{"compound": "L12 TiCo3", "space_group": "Pm-3m", "experimental value": "volume = 11.38 Å³/atom (diffraction)", "method": "PET-OMat-S (machine-learned potential)", "mean atomic volume [Å3/atom]": 11.4}